DFT results

Experiment gives TiO2 (P42/mnm) a volume of 10.39 Å³/atom (300 K, diffraction).
Q: What does CHGNet 0.3.0 (machine-learned potential) give for TiO2-II (space group Pbcn)?
A: The mean atomic volume is 10.6 A^3/atom.

Q: What does GFN1-xTB (tight binding) give for 3R-niobium diselenide (space group R3m)?
A: The N(E) within ~0.2 eV of E_F is 1.490 states/eV per atom and the ⟨v_F⟩ is 1.228 10⁵ m/s.

In experiments on CdSO4 (Pmn21), the formation enthalpy is -935 kJ/mol (298 K).
Q: What does SevenNet-0 (machine-learned potential) give for alpha-cadmium sulfate (space group Pmn2_1)?
A: The formation energy from the elements is -1.40 eV atom⁻¹.

Task: estimate the SevenNet-0 (machine-learned potential) result for CoHf2 (space group Fm-3m) (remark: without LO-TO splitting).
Answer: highest phonon wavenumber at q = 0 (without LO–TO splitting) 107 cm⁻¹

Task: estimate the GGA-PBE result for La2CrNiO6 (space group R-3) (remark: doubtful: it includes the strain energy of another functional's geometry).
Answer: formation energy from the elements -2.31 eV atom⁻¹

Q: What does r²SCAN give for Ir3Si (space group Pm-3m) (lattice fixed to that of Ni3Si) (remark: without LO-TO splitting)?
A: The highest phonon wavenumber at q = 0 (without LO–TO splitting) is 439 cm⁻¹.

Q: What does GGA-PBEsol give for RbH2PO3Te (space group Cm)?
A: The calculated density is 3.518 g/cm3, the mean nearest-neighbor separation is 1.583 Å, the a is 6.733 Å, the unit cell dimension b is 6.459 Å, the c lattice constant is 6.634 Å and the cell angle beta (conventional cell) is 105.8 deg.

Task: estimate the WC result for CdBe3SSe3 (space group R3m).
Answer: mean atomic volume 18.8 A^3/atom

Task: estimate the LDA result for CdMg5Te6 (space group C2).
Answer: calculated energy gap 0.33 eV

In the lab, SnO2 (tetragonal, P42/mnm) shows a formation enthalpy of -580.7 kJ/mol (298 K).
Task: estimate the SCAN result for tin dioxide (space group P4_2/nmc).
Answer: formation energy from the elements -1.76 eV atom⁻¹

Q: What does PBE+D3(BJ) give for VReSe4 (space group P-6m2)?
A: The calculated energy gap is 0.00 eV.

Q: What does GGA-PBE give for Sc4Ga3BN8 (space group Pm) (at 3 GPa)?
A: The mean atomic volume is 12.1 A^3/atom.

Task: estimate the GGA-PBEsol result for ordered BaZr0.5Ti0.5O3 (space group P4mm).
Answer: formation energy from the elements -3.31 eV atom⁻¹

Q: What does GGA-PBE give for lithium indium oxide (space group P-6m2)?
A: The mean atomic volume is 12.7 A^3/atom.

Q: What does GGA-PBE give for HfZr2GeO8 (space group P2/m)?
A: The calculated energy gap is 2.20 eV.

Task: estimate the GGA-PBEsol result for SnSi2Ge3 (space group C222_1).
Answer: mean atomic volume 23.5 A^3/atom

Q: What does PW91 give for Ta2TiC2 (space group R-3m) (lattice fixed to that of Ta2VC2)?
A: The total DOS at the Fermi energy is 0.221 states/eV per atom.

Q: What does r²SCAN give for SrZn2Ge2 (space group I4/mmm) (-1% (001) biaxial strain)?
A: The mean atomic volume is 20.0 A^3/atom.

Task: estimate the MACE-MPA-0 (machine-learned potential) result for Mo2RhNiAl4 (space group R-3m) (pressurized to 4 GPa).
Answer: mean atomic volume 13.5 A^3/atom

Task: estimate the LDA result for Al3Ta3N8 (space group P-6).
Answer: calculated direct band gap 1.743 eV

As measured, TiNiSi (Pnma) has a volume of 13.19 Å³/atom (diffraction).
Task: estimate the PET-OMat-S (machine-learned potential) result for half-Heusler TiNiSi.
Answer: mean atomic volume 14.5 A^3/atom

Q: What does MACE-MPA-0 (machine-learned potential) give for InGaS3 (space group R3c)?
A: The mean atomic volume is 20.8 A^3/atom.

Q: What does PET-MAD-S 1.6 (machine-learned potential) give for Sc3GaC (space group Pm-3m)?
A: The bulk modulus B is 109 GPa.

Q: What does TPSS give for SnPtS2Te2 (space group P2/m) (-0.75% biaxial strain in the (001) plane)?
A: The calculated energy gap is 0.00 eV.

Q: What does GGA-PBEsol give for Mg2GeSiN4 (space group Pc) (at 10 GPa)?
A: The mean atomic volume is 10.6 A^3/atom.

When unstrained WS2 (P63/mmc) is measured, the highest zone-centre phonon is 438.3 cm⁻¹ (powder, 300 K, infrared reflectance).
Q: What does GFN1-xTB (tight binding) give for WS2 (space group P63/mmc) (+2.4% biaxial strain in the (0001) plane, other dimensions held) (remark: without LO-TO splitting)?
A: The highest phonon wavenumber at q = 0 (without LO–TO splitting) is 434 cm⁻¹.

Task: estimate the GGA-PBEsol result for Sr2CaTa3O9 (space group P4/mmm).
Answer: formation energy from the elements -2.93 eV atom⁻¹

Task: estimate the GGA-PBE result for Al3B2P2As3 (space group R3m) (-3% biaxial strain in the (11-20) plane).
Answer: E_strained − E_unstrained 22.36 meV/atom and mean biaxial stress (tension positive) -6.525 GPa

Task: estimate the LDA (VWN) result for WB4 (space group Immm).
Answer: N(E) within ~0.2 eV of E_F 0.084 states/eV per atom

Q: What does EAM (force field) give for CoPd2Ni3 (space group C2)?
A: The G_Hill is 48.40 GPa, the aggregate Young's modulus Y (VRH) is 130.9 GPa, the ν_VRH is 0.352, the v_L (polycrystal) is 4.633 km/s, the transverse elastic wave velocity in the polycrystal is 2.212 km/s and the θ_D from elastic constants is 318.9 K.

Q: What does LDA give for ordered Cd0.25Zn0.75S0.5Te0.5 (space group Cmm2)?
A: The calculated direct band gap is 0.519 eV.

When Sc (P63/mmc) is measured, the volume is 25.00 Å³/atom (diffraction).
Task: estimate the GGA-PBEsol result for hcp scandium (space group P6_3/mmc).
Answer: mean atomic volume 23.6 A^3/atom